Calculated properties

| formula | space group | system | functional | mean atomic volume [Å³ per atom] | expt. |
|---|---|---|---|---|---|
| PbGeS2 | P21/c | - | r2SCAN meta-GGA | 24.8 | - |
| CoTe | F-43m | - | r2SCAN+rVV10 | 25.7 | - |
| thulium titanate | Fd-3m | - | HSE06 hybrid DFT | 11.3 | - |
| Hf5Zr20C25N | I4 | no spin | r2SCAN meta-GGA | 12.9 | - |
| yttrium gallium aluminum phosphide (YGa12Al3P16) | I-43m | - | r2SCANh | 20.9 | - |
| orthorhombic GeS | Pnma | - | optB86b-vdW | 20.7 | volume = 20.48 Å³/atom (diffraction) |
| Ga2Ti7O6 | C2/m | - | r2SCAN meta-GGA | 11.8 | - |
| barium bismuth chromium fluoride (Ba8BiCr7F40) | P1 | - | r2SCAN+U | 14.3 | - |
| Ga4 Ge1 S1 Sb2 | I-42m | - | r2SCAN+rVV10 | 25.1 | - |
| Sb16 Te3 | R-3m | - | r2SCAN+rVV10 | 31.3 | - |
| thallium selenide (Tl2Se5) | C2/m | - | r2SCAN+rVV10 | 27.7 | - |
| Br6 O4 Sm3 Ta1 | P63/m | - | r2SCAN+rVV10 | 21.4 | - |
| rubidium carbonate | P21/c | - | r2SCAN meta-GGA | 18.0 | volume = 17.97 Å³/atom (diffraction) |
| Y-Mg compound Y13Mg2 | C2/m | - | r2SCAN meta-GGA | 32.1 | - |
| zinc nickel manganese oxide (Zn3Ni36MnO40) | P-1 | - | HSE06 hybrid DFT | 9.2 | - |
| thallium bismuth telluride (Tl3BiTe) | P21/m | - | r2SCAN meta-GGA | 35.6 | - |
| barium phosphide (BaP3) | P21/c | - | r2SCAN+rVV10 | 25.0 | - |
| Ca-Cu-Al compound CaCu2Al | P63/mmc | - | r2SCAN meta-GGA | 19.2 | - |
| Fe-Ni-Be compound FeNi3Be2 | P4/mmm | - | r2SCAN meta-GGA | 9.5 | - |
| technetium beryllium tin arsenide (TcBe16Sn15As32) | P-4 | - | r2SCAN meta-GGA | 22.1 | - |
| Tc-Fe-Co compound Tc2FeCo | F-43m | non-spin-polarized | r2SCAN meta-GGA | 12.3 | - |
| cubic strontium germanate | - | - | HSEsol | 10.7 | SrGeO3 (C2/c): volume = 15.91 Å³/atom (293 K, diffraction) |
| manganese gallium tantalum oxide (Mn2GaTaO6) | R3 | - | r2SCAN+U | 10.9 | - |
| Ca2BiScO6 | P21/c | - | HSE06 hybrid DFT | 12.8 | - |